Simulation summary

Sr2CdAu (space group Amm2)
functional: DFT (r2SCAN)
cell volume per atom: 32.3 Å³/atom

ScCuHfS4 (space group Imma)
functional: PET-OMAD-S (machine-learned potential)
cell volume per atom: 19.3 Å³/atom

HfGa7 (space group #225)
functional: r2SCAN+SOC
cell volume per atom: 17.4 Å³/atom

Sc2HfIn3 (space group #123)
functional: hybrid DFT (HSE06)
cell volume per atom: 21.9 Å³/atom

Si3GeSn2 (space group I-4m2), +1% biaxial strain in the (001) plane
functional: DFT (PBEsol)
cell volume per atom: 25.3 Å³/atom

RbTlCuAuI4 (space group #5)
functional: DFT (PBEsol)
cell volume per atom: 37.1 Å³/atom

MgNa2SnSSe3 (space group #8)
functional: BEEF-vdW
cell volume per atom: 29.9 Å³/atom

AlB2N2P (space group #119), +1.5% uniaxial strain along [110]
functional: DFT (r2SCAN)
cell volume per atom: 9.4 Å³/atom

L12 AlPt3
functional: r2SCAN+D3(BJ)
cell volume per atom: 14.5 Å³/atom

HP3-SiS2, -1.5% uniaxial strain along [001]
functional: DFT (r2SCAN)
cell volume per atom: 22.3 Å³/atom
lab value: unstrained SiS2 (I-42d): volume 21.34 Å³/atom (diffraction)

Pt8Ni2ZnHg (space group #139)
functional: hybrid DFT (HSE06)
cell volume per atom: 14.9 Å³/atom

TiCo2Pt (space group P4/mmm), -0.75% biaxial strain in the (001) plane
functional: r2SCAN+rVV10
remark: doubtful
cell volume per atom: 12.7 Å³/atom

Zr2AgAuZn2 (space group P-6m2), at 7.5 GPa
functional: hybrid DFT (HSE06)
cell volume per atom: 16.8 Å³/atom

CaTlInBrCl3 (space group #8)
functional: optPBE-vdW
cell volume per atom: 32.0 Å³/atom

LaNi3Cu2 (space group #191)
functional: optB88-vdW
cell volume per atom: 15.1 Å³/atom

orthorhombic PtSi (space group Pnma), +2% uniaxial strain along [001]
functional: DFT (r2SCAN)
cell volume per atom: 15.2 Å³/atom
lab value: unstrained PtSi (Pnma): volume 14.79 Å³/atom (diffraction)

Nb3V3AlSn (space group #146)
functional: OFR2
cell volume per atom: 16.1 Å³/atom

In3GaSe4 (space group R3m), -1.6% uniaxial strain along [11-20]
functional: rVV10
cell volume per atom: 29.2 Å³/atom

NaAlZrO4 (space group #82)
functional: HSEsol
cell volume per atom: 16.1 Å³/atom

Ga5Al3Sb4As4 (space group #38), -3% uniaxial strain along [100]
functional: DFT (PBEsol)
cell volume per atom: 25.3 Å³/atom

Zr2MoPd (space group #123)
functional: revTPSS
cell volume per atom: 18.2 Å³/atom

ilmenite-type ZnGeO3 (space group #148)
functional: DFT (r2SCAN)
cell volume per atom: 9.9 Å³/atom

MgZnO2 (space group #65), -0.75% biaxial strain in the (001) plane
functional: DFT (PBEsol)
cell volume per atom: 12.3 Å³/atom

Ti4VCo (space group #123)
functional: PET-OMat-S (machine-learned potential)
cell volume per atom: 15.1 Å³/atom